Calculated properties

NaCl-type ScS
functional: PET-OMAD-S (machine-learned potential)
bulk elastic modulus: 105 GPa

anatase TiO$_{2}$, -2% axial strain in the [001] direction
functional: rigid-ion Morse (force field)
average volume per atom: 11.3 Å3/atom
observed: unstrained TiO2 (I41/amd): volume 11.17 Å³/atom (diffraction)

AlIn$_{2}$P$_{2}$As in P3m1, biaxially strained by -3% in the (0001) plane
functional: SevenNet-0 (machine-learned potential)
E$_{strain}$: 16.81 meV/atom
average of the two in-plane principal stresses (tension taken as positive): -3.639 GPa

CuGaRbN$_{2}$ in P$\bar{4}$m2
functional: LDA
a: 3.656 angstrom
lattice constant c: 6.166 angstrom
density: 4.973 g/cm³
nearest-neighbor distance averaged over all atoms: 2.180 angstrom

In3Sn in Cmmm, -0.75% biaxial strain in the (010) plane
functional: PBE
remark: without LO-TO splitting
highest phonon wavenumber at q = 0 (without LO–TO splitting): 108 cm⁻¹

ordered Al$_{0.25}$Ga$_{0.75}$P in P$\bar{4}$3m, biaxially strained by +2.4% in the (001) plane, cell otherwise fixed
functional: r2SCAN
hole effective mass m$_{h}$* harmonically averaged over directions: 0.244 m_e
E$_{strain}$: 14.35 meV/atom
average of the two in-plane principal stresses (tension taken as positive): 4.456 GPa

WS$_{3}$ in P4/ncc
functional: LDA
remark: doubtful: it includes the strain energy of another functional's geometry
E$_{f}$: -0.40 eV/atom

Sr$_{3}$GeSe$_{4}$ in Pm$\bar{3}$m
functional: r2SCAN
E$_{f}$: -1.74 eV/atom

NbVSe$_{4}$ in Cmmm, biaxially strained by +2% in the (001) plane, cell otherwise fixed
functional: PBEsol
density of states N(E) averaged over approximately E$_{F}$ ± 0.2 eV: 0.747 states/eV per atom
spin polarization ratio near the Fermi energy: 19.04 %
maximum site-projected spin moment: 0.667 μB
E$_{strain}$: 10.92 meV/atom
average of the two in-plane principal stresses (tension taken as positive): 3.959 GPa

Al$_{2}$Ga$_{2}$N$_{3}$As in Cm, biaxially strained by +3% in the (010) plane
functional: LDA
density of states N(E) averaged over approximately E$_{F}$ ± 0.2 eV: 0.091 states/eV per atom
E$_{strain}$: 17.23 meV/atom
average of the two in-plane principal stresses (tension taken as positive): 6.731 GPa

BiLiO$_{2}$ in P4mm, biaxially strained by +3% in the (100) plane
functional: vdW-DF2
computed lowest direct band-gap energy E$_{dir}$: 1.580 eV

Ru2GeSi in P4/mmm
functional: LDA
density of states N(E) averaged over approximately E$_{F}$ ± 0.2 eV: 0.172 states/eV per atom
average Fermi velocity: 8.169 10⁵ m/s

Ga$_{2}$YLaO$_{6}$ in P$\bar{3}$m1
functional: r2SCAN
remark: doubtful
hole effective mass m$_{h}$* harmonically averaged over directions: 2.057 m_e

Pb2RuGeO6 in I4/m
functional: PBEsol
magnetic moment per atom: 0.20 μB per atom

Sn$_{2}$In$_{3}$Ni$_{3}$ in Pm
functional: PBEsol
average volume per atom: 18.5 Å3/atom

Bi$_{2}$Te$_{3}$, ultrathin sheet
functional: rSCAN
valence band maximum below the vacuum level: 5.68 eV

BiGaPt$_{6}$ in P4/mmm
functional: PET-OMAD-S (machine-learned potential)
average volume per atom: 16.0 Å3/atom

Pb2SbBr in P3m1
functional: PET-OMat-S (machine-learned potential)
average volume per atom: 39.7 Å3/atom

Co$_{2}$Hf in Fd$\bar{3}$m
functional: PBEsol
density of states N(E) averaged over approximately E$_{F}$ ± 0.2 eV: 1.336 states/eV per atom
spin polarization ratio near the Fermi energy: 1.08 %
polycrystalline shear modulus in the Voigt-Reuss-Hill approximation: 104.4 GPa
Young's modulus (Voigt–Reuss–Hill average): 265.1 GPa
elastic stiffness constant C$_{11}$: 306.5 GPa
elastic stiffness constant C$_{44}$: 119.0 GPa
observed: C11 256 GPa

AgHf$_{2}$ in I4/mmm
functional: LDA
density of states N(E) averaged over approximately E$_{F}$ ± 0.2 eV: 0.421 states/eV per atom
average Fermi velocity: 4.843 10⁵ m/s

W$_{3}$NbS$_{8}$ in Pmm2, biaxially strained by +2.4% in the (010) plane
functional: r2SCAN+D3(BJ)
density of states N(E) averaged over approximately E$_{F}$ ± 0.4 eV: 0.204 states/eV per atom
E$_{strain}$: 18.23 meV/atom
average of the two in-plane principal stresses (tension taken as positive): 6.484 GPa

ZrGeO$_{4}$ in P2$_{1}$
functional: rigid-ion Morse (force field)
remark: doubtful: it relaxed to a cell whose proportions differ from the given one's by over 8%
bulk elastic modulus: 258 GPa
observed: ZrGeO4 (I41/a): bulk modulus 238 GPa

InAg$_{2}$Au in P3m1
functional: PET-OMat-S (machine-learned potential)
elastic stiffness constant C$_{44}$: 28.46 GPa
ν (Hill average): 0.406
polycrystalline longitudinal elastic wave velocity v$_{l}$: 2.752 km/s
transverse acoustic velocity v$_{T}$ in polycrystalline form: 1.093 km/s
θ$_{D}$ from the mean sound velocity: 136.6 K

4H-SiC
functional: PBEsol
remark: without LO-TO splitting
highest phonon wavenumber at q = 0 (without LO–TO splitting): 903 cm⁻¹
observed: SiC (3-layer polytype, F-43m): highest zone-centre phonon 795 cm⁻¹ (Raman)

Al$_{2}$GaAs$_{3}$ in Imm2
functional: r2SCAN+rVV10
hole effective mass m$_{h}$* harmonically averaged over directions: 0.222 m_e

PbBiFeTiO6 in Imm2, -1.5% biaxial strain in the (100) plane
functional: PBEsol
magnetic moment per atom: 0.50 μB per atom

ordered GeS$_{1.5}$Se$_{0.5}$ in P3m1
functional: r2SCAN
density of states N(E) averaged over approximately E$_{F}$ ± 0.2 eV: 0.102 states/eV per atom

monoclinic CuGaSiO4 in Cc
functional: r2SCAN
min. optical phonon freq. at Γ (imag. as negative): 79.98 cm⁻¹

Bi$_{2}$Mn$_{3}$Cr$_{3}$ in P$\bar{6}$m2
functional: MACE-MPA-0 (machine-learned potential)
E$_{f}$: 0.40 eV/atom

MgAuAl in F-43m
functional: MACE-MPA-0 (machine-learned potential)
polycrystalline shear modulus in the Voigt-Reuss-Hill approximation: 23.59 GPa
Young's modulus (Voigt–Reuss–Hill average): 63.25 GPa
elastic stiffness constant C$_{11}$: 97.00 GPa
elastic stiffness constant C$_{12}$: 50.82 GPa
elastic stiffness constant C$_{44}$: 23.92 GPa
ν (Hill average): 0.341

Pb6S5Se in C2/m, at 4 GPa
functional: PET-OMat-S (machine-learned potential)
average volume per atom: 25.7 Å3/atom

CdCl2-type CoCl$_{2}$
functional: B3LYP
magnetic moment per atom: 1.00 μB per atom